Simulation summary

[revTPSS] Ti2FeRu (Fm-3m): formation energy per atom = -0.57 eV/atom
[r²SCAN] Hf4PbSr3Ge4O20 (P-1, no. 2): formation energy per atom = -2.88 eV/atom
[r²SCAN] ScTi2N3 (C2/m): formation energy per atom = -2.02 eV/atom
[r²SCAN+rVV10] SnHg2Ag3CsAs4Se12 (P-42c, no. 112): formation energy per atom = -0.18 eV/atom
[r²SCAN] CuLiSe (F-43m, no. 216): formation energy per atom = -0.74 eV/atom
[r²SCAN] Sr3Ca2Pt4Zn2P6 (P-3m1): formation energy per atom = -1.12 eV/atom
[r²SCAN+D4] CdSb2Br2 (R-3m, no. 166): formation energy per atom = -0.60 eV/atom
[r²SCAN+rVV10] Sc3NaS4 (Cmmm, no. 65): formation energy per atom = -2.09 eV/atom
[r²SCAN] Th8Al12La6CaNaSi12O20 (R-3m, no. 166): formation energy per atom = -2.25 eV/atom
[r²SCAN] CdRhBa2 (P21/m, no. 11): formation energy per atom = -0.28 eV/atom
[r²SCAN] potassium zirconate (Cmc21, no. 36): formation energy per atom = -2.69 eV/atom
[r²SCAN] Zr4N3H (R3m, no. 160): formation energy per atom = -1.61 eV/atom
[r²SCAN] Sc4Sr3O9 (R3, no. 146): formation energy per atom = -3.54 eV/atom
[r²SCAN+rVV10] YNb3S6 (P6322): formation energy per atom = -1.66 eV/atom
[r²SCAN] AlS (Pnma): formation energy per atom = -0.99 eV/atom
[r²SCAN] AlCoO3 (R-3, no. 148): formation energy per atom = -2.27 eV/atom
[HSE06+D3] GaMg2AgSe4 (Pmn21, no. 31): formation energy per atom = -0.96 eV/atom
[r²SCAN] Al2ZnMgSb2Te2 (Pm, no. 6): formation energy per atom = -0.51 eV/atom
[r²SCAN+U] CmVO4 (I41/amd, no. 141): formation energy per atom = -3.10 eV/atom
[r²SCAN] Bi2InMg2 (P-3m1, no. 164): formation energy per atom = -0.16 eV/atom
[r²SCAN] Be2B2O5 (P21, no. 4): formation energy per atom = -2.73 eV/atom
[r²SCAN] PdMgF6 (R-3, no. 148): formation energy per atom = -2.36 eV/atom
[r²SCAN] Al12Mn (Im-3, no. 204): formation energy per atom = -0.07 eV/atom
[r²SCAN] AlFe4Si3 (Im-3m, no. 229): formation energy per atom = -0.29 eV/atom
[r²SCAN+rVV10] silver indium diselenide (R-3m, no. 166): formation energy per atom = -0.48 eV/atom; vs measured: AgInSe2 (I-42d): formation enthalpy = -241.8 kJ/mol
[r²SCAN] Be2LiNa2F7 (P-421m, no. 113): formation energy per atom = -3.31 eV/atom
[r²SCAN] barium disilicide (I41/amd, no. 141): formation energy per atom = -0.39 eV/atom; vs measured: BaSi2 (Pnma): formation enthalpy = -140 kJ/mol (powder, Knudsen effusion vapour pressures)
[HSE06] Zn2Te7O16 (C2): formation energy per atom = -1.00 eV/atom
[r²SCAN] ThGa2BeN4 (P3121, no. 152): formation energy per atom = -0.89 eV/atom
[HSE06] Zn2AsP (Pca21, no. 29): formation energy per atom = -0.22 eV/atom
[r²SCAN+rVV10] ZnNa4P2 (R-3m, no. 166): formation energy per atom = -0.49 eV/atom
[r²SCAN] Bi3PbHg4 (I4/mmm, no. 139): formation energy per atom = 0.14 eV/atom